Calculated properties

| Crystal | Space group | measured | Method | Result |
|---|---|---|---|---|
| Ca3(AsO4)2 | R-3m | - | DFT-r2SCAN | me* (DOS) 0.45 m_0; 300 K effective density of conduction-band states NC 7.6e+18 per cm³; energy of the next conduction band above the lowest one 0.95 eV; effective mass of a hole (m*h) 3.2 m_0; hole DOS mass mdh 6.0 m_0; effective density of states for holes at T = 300 K 3.7e+20 per cm³ |
| Hg3Ca5 | I4/mcm, no. 140 | volume = 30.81 Å³/atom (diffraction) | DFT-r2SCAN | V/N 31 A^3/atom |
| K3InI6O18 | P-1, no. 2 | - | DFT-r2SCAN | effective mass of electrons 1.40 m_0 |
| GaCo2Y2 | C2/c, no. 15 | - | DFT-r2SCAN | relative change in magnetic moment per unit volumetric strain, (dM/M)/(dV/V) 4.03; bulk modulus B 81.7 GPa |
| Sn2Cs2Se3 | P-1, no. 2 | - | r2SCAN+rVV10 | calculated energy gap 1.5 eV |
| Ir2CoScB2 | Cmmm, no. 65 | - | DFT-r2SCAN | ε1 at 633 nm 5.2; imaginary part of the dielectric function at 633 nm 21 |
| Hf4MnSb2 | I4/mcm | - | DFT-r2SCAN | elastic modulus c11 160 GPa; elastic modulus c12 52.2 GPa; elastic modulus c13 46.3 GPa; elastic modulus c33 190 GPa; elastic modulus c44 42.4 GPa; elastic modulus c66 71.9 GPa |
| Na2Po5 | C2/m, no. 12 | - | r2SCAN+rVV10 | L* value 80; CIE 1976 a* coordinate 1; b* 1; C* (CIELAB color) 1 |
| C15H9NO4S | P-1 | - | r2SCAN+rVV10 | mean atoms-in-molecules (AIM) charge on C 0.28 e; mean atoms-in-molecules (AIM) charge on H 0.20 e; mean atoms-in-molecules (AIM) charge on O -1.22 e; mean atoms-in-molecules (AIM) charge on N -1.33 e; mean atoms-in-molecules (AIM) charge on S 0.18 e |
| IrAg2KCl6 | R-3, no. 148 | - | r2SCAN+rVV10 | per-atom electron population of the occupied K(3p) states 6.0; occupied K 3p band center relative to the valence band maximum -12.97 eV; per-atom electron population of the occupied Ag(4d) states 9.9; occupied Ag 4d band center relative to the valence band maximum -1.91 eV; per-atom electron population of the occupied Ir(5d) states 7.4; occupied Ir 5d band center relative to the valence band maximum -2.32 eV |
| PtMoZr2 | P4/mmm, no. 123 | - | DFT-r2SCAN | ratio of absorption cross-section to particle volume for a small sphere suspended in water at wavelengths of 400 to 700 nm 11 μm²/μm³; ratio of absorption cross-section to particle volume for a small sphere suspended in water at wavelengths of 700 to 1350 nm 4.2 μm²/μm³ |
| Pt3SrP | Cmcm, no. 63 | - | DFT-r2SCAN | ratio of absorption cross-section to particle volume for a small sphere suspended in water at wavelengths of 400 to 700 nm 16 μm²/μm³; ratio of absorption cross-section to particle volume for a small sphere suspended in water at wavelengths of 700 to 1350 nm 5.4 μm²/μm³ |